Task: estimate the AM05 result for CdSiP2 (I-42d).
Answer: vL 5.82 km s⁻¹, S-wave velocity VS 3.20 km s⁻¹ and Debye temperature 382 K
Experimentally, it has a Debye temperature of 282 K (chalcopyrite).

Q: What does r²SCAN give for intermetallic TiFe (Pm-3m, cubic)?
A: The vL is 7.30 km s⁻¹, the S-wave velocity VS is 4.16 km s⁻¹ and the Debye temperature is 586 K.
As measured, it has a Debye temperature of 529 K (CsCl type, Mossbauer lattice temperature from 78-295 K slope, bare Fe atom mass assumed, 57Fe Mossbauer recoil-free fraction).

Q: What does revPBE give for hcp zinc (P63/mmc, hexagonal)?
A: The vL is 3.87 km s⁻¹, the S-wave velocity VS is 2.18 km s⁻¹ and the Debye temperature is 281 K.
Experimentally, it has a longitudinal speed of sound of 4.21 km/s (polycrystal, 295 K), a transverse speed of sound of 2410 m/s (from measured elastic properties) and a Debye temperature of 308 K (calorimetric).

Task: estimate the revPBE result for rock-salt KBr (Fm-3m).
Answer: vL 2.81 km s⁻¹, S-wave velocity VS 1.63 km s⁻¹ and Debye temperature 155 K
Measurements on it find a longitudinal speed of sound of 3.08 km/s (at 298 K), a transverse speed of sound of 1.696 km/s (rock salt, single crystal, 300 K, Hill average of single-crystal constants, ultrasonic pulse) and a Debye temperature of 174 K (cubic).

Q: What does BEEF-vdW give for kagome Fe3Sn2?
A: The vL is 4.48 km s⁻¹, the S-wave velocity VS is 2.60 km s⁻¹ and the Debye temperature is 336 K.

Q: What does r²SCAN give for ferroelectric lithium tantalate?
A: The vL is 5.88 km s⁻¹, the S-wave velocity VS is 3.53 km s⁻¹ and the Debye temperature is 530 K.
In the lab, it shows a longitudinal speed of sound of 6.19 km/s (acoustic velocity for backward Brillouin scattering), a transverse speed of sound of 3.514 km/s (trigonal, 298 K, Hill average of measured adiabatic single-crystal elastic constants) and a Debye temperature of 452 K (single crystal, diffraction).

Q: What does r²SCAN give for intermetallic SmPd2Al3 (P6/mmm, hexagonal)?
A: The vL is 5.50 km s⁻¹, the S-wave velocity VS is 3.09 km s⁻¹ and the Debye temperature is 392 K.

Q: What does vdW-DF2 give for perovskite potassium tantalate?
A: The vL is 7.11 km s⁻¹, the S-wave velocity VS is 4.21 km s⁻¹ and the Debye temperature is 579 K.
As measured, KTaO3 (Pm-3m) has a Debye temperature of 311 K (single crystal).

Task: estimate the GGA-PBEsol result for Rh (rhodium).
Answer: vL 6.46 km s⁻¹, S-wave velocity VS 3.70 km s⁻¹ and Debye temperature 512 K
Experiment gives it a longitudinal speed of sound of 6190 m/s (fcc, 293 K), a transverse speed of sound of 3470 m/s, or 3.47 km/s and a Debye temperature of 480 K (0 K).

Q: What does rev-vdW-DF2 give for rhombohedral samarium?
A: The vL is 3.03 km s⁻¹, the S-wave velocity VS is 1.75 km s⁻¹ and the Debye temperature is 181 K.
As measured, it has a longitudinal speed of sound of 2.89 km/s, a transverse speed of sound of 1.618 km/s (293 K) and a Debye temperature of 169 K (low-temperature limit).

Task: estimate the r²SCAN+D3 result for pyrochlore KOs2O6.
Answer: vL 5.92 km s⁻¹, S-wave velocity VS 3.47 km s⁻¹ and Debye temperature 473 K
As measured, it has a Debye temperature of 280 K (β-pyrochlore).

Task: estimate the r²SCAN+rVV10 result for GaP (gallium phosphide).
Answer: vL 6.34 km s⁻¹, S-wave velocity VS 3.73 km s⁻¹ and Debye temperature 449 K
When it is measured, the longitudinal speed of sound is 6.32 km/s (298 K), the transverse speed of sound is 3.75 km/s and the Debye temperature is 456 K (zincblende).

Task: estimate the RPBE result for NaBrO3 (P213).
Answer: vL 3.33 km s⁻¹, S-wave velocity VS 1.95 km s⁻¹ and Debye temperature 247 K
Experiment gives NaBrO3 (P213) a longitudinal speed of sound of 3.945 km/s (cubic, single crystal, 300 K, Hill average of single-crystal constants, adiabatic, ultrasonic pulse), a transverse speed of sound of 2.235 km/s (cubic, single crystal, 298 K, Hill average of single-crystal constants, adiabatic, ultrasonic pulse) and a Debye temperature of 247 K.

Task: estimate the LAK result for chalcopyrite CuInS2 (I-42d).
Answer: vL 4.84 km s⁻¹, S-wave velocity VS 2.51 km s⁻¹ and Debye temperature 293 K
Experimentally, CuInS2 (I-42d) has a Debye temperature of 264 K (chalcopyrite).

Q: What does RPBE give for V4O7 (P-1)?
A: The vL is 8.03 km s⁻¹, the S-wave velocity VS is 4.24 km s⁻¹ and the Debye temperature is 643 K.
As measured, it has a Debye temperature of 729 K.

Task: estimate the optB86b-vdW result for rock-salt LaN (Fm-3m).
Answer: vL 5.66 km s⁻¹, S-wave velocity VS 3.19 km s⁻¹ and Debye temperature 400 K
Experiment gives it a Debye temperature of 300 K (B1, calorimetric, computed per mole of metal atoms, not per mole of all atoms, low-temperature specific heat).

Task: estimate the RPBE result for intermetallic RbBi2 (Fd-3m, cubic).
Answer: vL 2.25 km s⁻¹, S-wave velocity VS 1.09 km s⁻¹ and Debye temperature 106 K
In experiments on it, the Debye temperature is 127 K (single crystal, calorimetric, low-temperature specific heat).

Task: estimate the LAK result for tetragonal silver gallium sulfide.
Answer: vL 4.63 km s⁻¹, S-wave velocity VS 2.28 km s⁻¹ and Debye temperature 268 K
Measurements on it find a Debye temperature of 255 K (single crystal).

Task: estimate the rVV10 result for A15 Nb3Au.
Answer: vL 4.89 km s⁻¹, S-wave velocity VS 2.34 km s⁻¹ and Debye temperature 288 K
Experimentally, it has a Debye temperature of 280 K (A15, calorimetric).

Q: What does BEEF-vdW give for B1 niobium carbide?
A: The vL is 8.59 km s⁻¹, the S-wave velocity VS is 5.13 km s⁻¹ and the Debye temperature is 750 K.
In the lab, it shows a Debye temperature of 740 K (NaCl type, from elastic constants).

Task: estimate the revPBE+D3 result for Pd (palladium).
Answer: vL 4.77 km s⁻¹, S-wave velocity VS 2.15 km s⁻¹ and Debye temperature 293 K
Experiment gives it a longitudinal speed of sound of 4.57 km/s (ultrasonic), a transverse speed of sound of 1900 m/s, or 1.9 km/s (fcc) and a Debye temperature of 275 K (from elastic constants, elastic constants extrapolated to 0 K).

Task: estimate the GGA-PBEsol result for half-Heusler titanium nickel tin (F-43m, cubic).
Answer: vL 5.68 km s⁻¹, S-wave velocity VS 3.17 km s⁻¹ and Debye temperature 410 K
In the lab, TiNiSn (F-43m) shows a Debye temperature of 417 K (calorimetric, low-temperature specific heat).

Q: What does vdW-DF-cx give for chalcopyrite copper indium diselenide?
A: The vL is 3.92 km s⁻¹, the S-wave velocity VS is 1.90 km s⁻¹ and the Debye temperature is 216 K.
Experimentally, it has a longitudinal speed of sound of 4.143 km/s (polycrystal, 295 K, ultrasonic pulse-echo), a transverse speed of sound of 2.1 km/s (diamond-like, literature experiment) and a Debye temperature of 221.9 K (chalcopyrite).

Task: estimate the MS2 result for Ag (Fm-3m).
Answer: vL 3.94 km s⁻¹, S-wave velocity VS 1.83 km s⁻¹ and Debye temperature 237 K
Experimentally, it has a longitudinal speed of sound of 3.7 km/s (isotropic material), a transverse speed of sound of 1590 m/s (from measured elastic properties) and a Debye temperature of 225 K (bulk).

Q: What does revTPSS give for Si (silicon)?
A: The vL is 8.75 km s⁻¹, the S-wave velocity VS is 5.20 km s⁻¹ and the Debye temperature is 628 K.
In the lab, it shows a longitudinal speed of sound of 8490 m/s (typical value), a transverse speed of sound of 5.34 km/s and a Debye temperature of 640 K (diamond, 300 K).

Task: estimate the optB86b-vdW result for V (Im-3m).
Answer: vL 5.96 km s⁻¹, S-wave velocity VS 2.10 km s⁻¹ and Debye temperature 289 K
When V (Im-3m) is measured, the longitudinal speed of sound is 6 km/s (polycrystal, 293 K), the transverse speed of sound is 2.79 km/s (by ultrasonic measurement, on a polycrystal) and the Debye temperature is 383 K (A2).

Task: estimate the BEEF-vdW result for orpiment (arsenic trisulfide) (P21/c, monoclinic).
Answer: vL 2.33 km s⁻¹, S-wave velocity VS 1.30 km s⁻¹ and Debye temperature 113 K
As measured, As2S3 (amorphous) has a longitudinal speed of sound of 2.6 km/s (298 K), a transverse speed of sound of 1.49 km/s (290 K) and a Debye temperature of 165 K (low-temperature limit).

Task: estimate the revTPSS result for alpha-yttrium.
Answer: vL 4.17 km s⁻¹, S-wave velocity VS 2.47 km s⁻¹ and Debye temperature 256 K
When it is measured, the longitudinal speed of sound is 4280 m/s (α), the transverse speed of sound is 2.52 km/s and the Debye temperature is 214 K (approximate value).

Task: estimate the r²SCAN+D4 result for BaMn2P2 (barium manganese phosphide) (I4/mmm, tetragonal).
Answer: vL 4.67 km s⁻¹, S-wave velocity VS 2.78 km s⁻¹ and Debye temperature 329 K
Experimentally, it has a Debye temperature of 348 K (ThCr2Si2-type tetragonal, single crystal, calorimetric, low-temperature heat capacity).

Task: estimate the vdW-DF2 result for AlB2-type CrB2 (P6/mmm).
Answer: vL 9.30 km s⁻¹, S-wave velocity VS 5.64 km s⁻¹ and Debye temperature 916 K
In experiments on CrB2 (P6/mmm), the Debye temperature is 726 K.

Q: What does RPBE give for layered LiVO2 (R-3m, rhombohedral)?
A: The vL is 7.23 km s⁻¹, the S-wave velocity VS is 4.18 km s⁻¹ and the Debye temperature is 652 K.

Q: What does vdW-DF-cx give for shandite Co3Sn2S2?
A: The vL is 5.25 km s⁻¹, the S-wave velocity VS is 2.96 km s⁻¹ and the Debye temperature is 395 K.